Computed values

| Formula | Symmetry | Case | Theory | Remark | Result | lab value |
|---|---|---|---|---|---|---|
| Ca2Pd3Si | R-3m | - | HSE | - | volume 18.4 Å³/atom | - |
| Ga2Al2As3Sb | Cmm2 | - | r²SCAN+D3(BJ) | doubtful: it includes the strain energy of another functional's geometry | formation energy -0.42 eV/atom | - |
| HfAg2 | P4/nmm | under 7.5 GPa pressure | GGA-PBEsol | - | density of states within about 0.2 eV of the Fermi level 0.354 states/eV per atom | - |
| Co4Mn3Fe | Im-3m | - | r²SCAN | without LO-TO splitting | highest zone-center phonon 321 cm-1 | - |
| BeCd3Te3Se | R3m | - | GGA-PBEsol | - | lowest optical phonon at the zone centre (negative if imaginary) 36.03 cm⁻¹ | - |
| InGa3As3N | Pm | - | r²SCAN | without LO-TO splitting | highest zone-center phonon 562 cm-1 | - |
| Ti3Cu2Zn | P4/mmm | in the unit cell of Sc3Cu2Zn | GGA-PBEsol | - | magnetic moment 0.31 μB/atom | - |
| Zr4AuAlN2 | P-6m2 | - | r²SCAN | - | resistivity at 300 K 37.6 μΩ cm | - |
| InSn | Pm-3m | - | GGA-PBEsol | - | formation energy 0.02 eV/atom | - |
| cesium hexafluoroiodate(V) | R-3 | under biaxial strain of +2% in the (10-10) plane, other dimensions fixed | GW (G₀W₀@HSE06) | - | computed smallest direct gap 7.482 eV | - |
| ordered GeSe0.5Te0.5 | R3m | uniaxial ε_[1-100] = +3%, ε⊥ = 0 | DFT-LDA | - | lowest optical phonon at the zone centre (negative if imaginary) 54.69 cm⁻¹ | - |
| scandium aluminate | R-3 | - | GGA-PBEsol | - | volume 10.0 Å³/atom | ScAlO3 (Pnma): volume = 9.30 Å³/atom (283 K, diffraction) |
| FrRbAg2Te2 | P-3m1 | - | GGA-PBEsol | - | elastic constant C13 11.13 GPa; elastic constant C33 30.17 GPa; elastic constant C44 11.77 GPa; Poisson's ratio (Hill average) 0.264; longitudinal speed of sound in a polycrystal 2.772 km/s; transverse speed of sound in a polycrystal 1.569 km/s | - |
| SrLaSbS | R3m | - | r²SCAN+SOC | - | formation energy -1.90 eV/atom | - |
| SnPbGe2Si8 | P1 | +2.4% biaxial strain in the (010) plane | GGA-PBEsol | - | energy relative to the unstrained cell 12.26 meV/atom; mean in-plane stress, positive in tension 3.421 GPa | - |
| Na3GaP2O8 | C2/m | on the lattice of Na3InP2O8 | GGA-PBEsol | without LO-TO splitting | highest zone-center phonon 1129 cm-1 | - |